Ga2NAs (P3m1), +1% uniaxial strain along [11-20]; MACE-MPA-0 (machine-learned potential); ΔE vs. the undeformed cell: 0.373 meV per atom; uniaxial stress (tension positive): 0.700 GPa
rock-salt hafnium nitride (Fm-3m); WC; near-Fermi-level density of states (DOS, window half-width ≈ 0.2 eV): 0.313 states/eV per atom; average electron speed at the Fermi level: 10.70 10⁵ m/s
YCrO3 (Pnma), -0.5% biaxial strain in the (001) plane; DFT (PBE) (remark: not the ground state); a-axis lattice constant: 5.554 Å; b: 7.553 Å; length of lattice vector c: 5.292 Å; crystal density: 5.652 g/cc; mean nearest-neighbor separation: 2.044 Å; minimum distance from Y to its nearest neighbors: 2.236 Å [observed: YCrO3 (orthorhombic perovskite, Pnma): a = 7.533, b = 5.521, c = 5.242 Å (321 K, Pmnb setting, time-of-flight neutron powder diffraction, on the paper's own axes); unstrained YCrO3 (Pnma): density = 5780 kg/m³]
SrTi2HfO6 (R32); AM05; net magnetization: 0.14 μ_B/atom
Ti3NbO8 (P2/m), -3% biaxial strain in the (100) plane; SevenNet-l3i5 (machine-learned potential); ΔE vs. the undeformed cell: 16.41 meV per atom; mean in-plane stress σ_∥ (positive = tensile): -8.038 GPa
TaRe3S4Te4 (R3m); DFT (PBEsol); near-Fermi-level density of states (DOS, window half-width ≈ 0.4 eV): 0.399 states/eV per atom
Mo3Fe3SnGe (Pm); DFT (PBE); near-Fermi-level density of states (DOS, window half-width ≈ 0.2 eV): 0.654 states/eV per atom; spin polarization near E_F: -8.48 %; largest single-site spin moment (m_max): 2.239 μ_B
Ga4P2AsSb (Cm); GFN1-xTB (tight binding); Voigt–Reuss–Hill shear modulus: 31.63 GPa; Young's modulus E in the Hill approximation: 81.17 GPa; isotropic Poisson ratio (VRH): 0.283; Vickers hardness (empirical model): 4.776 GPa; longitudinal wave velocity of the polycrystalline aggregate: 4.769 km s⁻¹; isotropic aggregate V_S: 2.624 km s⁻¹
HfVO4 (P21212); DFT (PBEsol); computed band gap: 0.00 eV
thortveitite-type indium disilicate, -1.2% uniaxial strain along [100]; PET-OMat-S (machine-learned potential); ΔE vs. the undeformed cell: 1.031 meV per atom; uniaxial stress (tension positive): -2.210 GPa
B2NP (R3m), +2.4% uniaxial strain along [0001]; PET-MAD-S 1.6 (machine-learned potential) (remark: without LO-TO splitting); maximum zone-center phonon frequency (no LO-TO splitting): 965 1/cm
Ruddlesden–Popper Sr3Ti2O7; DFT (PBEsol); volume: 12.8 Å³/atom [observed: volume = 12.92 Å³/atom (diffraction)]